Calculated properties

r2SCAN meta-GGA predicts that Ti$_4$C$_3$O (Pm$\bar{3}$m) has a density of 5.051 g/cm³, an average distance from each atom to its closest neighbor of 2.155 Å, a length of lattice vector a of 4.310 Å, a mean bond length at the C site for 6-fold coordination of 2.155 Å and a mean bond length at the O site for 6-fold coordination of 2.155 Å.
r2SCAN meta-GGA gives Ni$_4$Au$_3$In$_2$ (C2/m) a density of 13.14 g/cm³, an average distance from each atom to its closest neighbor of 2.639 Å, a length of lattice vector a of 8.024 Å, a lattice parameter b of 4.107 Å, a c-axis length of 8.186 Å and a lattice parameter β (conventional cell) of 98.69 degrees.
DFT (PBEsol) predicts that Sr$_2$CuF$_8$ (C2/m) has a density of 3.881 g/cm³, an average distance from each atom to its closest neighbor of 2.046 Å, a length of lattice vector a of 9.935 Å, a lattice parameter b of 7.483 Å, a c-axis length of 4.658 Å and a lattice parameter β (conventional cell) of 105.0 degrees.
r2SCAN meta-GGA gives phenacite-type Zn$_2$GeO$_4$ a density of 4.777 g/cm³, an average distance from each atom to its closest neighbor of 1.807 Å, a length of lattice vector a of 14.25 Å, a c-axis length of 9.515 Å and a mean bond length at the Ge site for 4-fold coordination of 1.756 Å. In experiments on it, the density is 4.823 g/cm³ (R-3) and a = 14.233, c = 9.526 Å (undoped, XRD Rietveld refinement).
HSE06 hybrid DFT gives Cu2Ga4P2SeS3 (C2) a density of 4.459 g/cm³, an average distance from each atom to its closest neighbor of 2.334 Å, a length of lattice vector a of 5.400 Å, a lattice parameter b of 16.43 Å, a c-axis length of 5.400 Å and a lattice parameter β (conventional cell) of 90.28 degrees.
HSE06 hybrid DFT gives Br8I4K3RbTe2 (Pm, #6) a density of 3.714 g/cm³, an average distance from each atom to its closest neighbor of 2.928 Å, a length of lattice vector a of 8.075 Å, a lattice parameter b of 7.825 Å, a c-axis length of 11.36 Å and a lattice parameter β (conventional cell) of 92.11 degrees.
DFT (PBEsol) gives K$_4$ZnAs$_2$ (R$\bar{3}$m) a density of 2.473 g/cm³, an average distance from each atom to its closest neighbor of 2.896 Å, a length of lattice vector a of 5.688 Å, a c-axis length of 26.72 Å and an average distance from As to the nearest atom of 2.291 Å. Experiment gives it a = 5.753, c = 26.866 Å (293 K, diffraction structure refinement).
r2SCAN meta-GGA predicts that In4Sb3P (P-43m) has a density of 5.439 g/cm³, an average distance from each atom to its closest neighbor of 2.698 Å, a length of lattice vector a of 6.392 Å, a mean bond length at the P site for 4-fold coordination of 2.625 Å and a mean bond length at the Sb site for 4-fold coordination of 2.819 Å.
HSE06 hybrid DFT predicts that Ba$_4$Te$_3$Se (Im$\bar{3}$m) has a density of 5.803 g/cm³, an average distance from each atom to its closest neighbor of 3.608 Å, a length of lattice vector a of 8.333 Å, a mean bond length at the Te site for 8-fold coordination of 3.608 Å and a mean bond length at the Se site for 8-fold coordination of 3.608 Å.
r2SCAN meta-GGA gives V$_6$IrRh (Pm$\bar{3}$) a density of 9.268 g/cm³, an average distance from each atom to its closest neighbor of 2.448 Å, a mean bond length at the Ir site for 12-fold coordination of 2.659 Å and a mean bond length at the Rh site for 12-fold coordination of 2.659 Å.
DFT (PBEsol) gives Al7RhNi6Ag2 (I-42m) a density of 6.900 g/cm³, an average distance from each atom to its closest neighbor of 2.471 Å, a length of lattice vector a of 5.102 Å, a c-axis length of 15.89 Å, a mean bond length at the Al site for 12-fold coordination of 2.659 Å and a mean bond length at the Rh site for 12-fold coordination of 2.646 Å.
DFT (PBEsol) gives Si4CSn3 (Cm) a density of 4.955 g/cm³, an average distance from each atom to its closest neighbor of 2.250 Å, a length of lattice vector a of 17.57 Å, a lattice parameter b of 3.031 Å, a c-axis length of 6.060 Å and a lattice parameter β (conventional cell) of 93.64 degrees.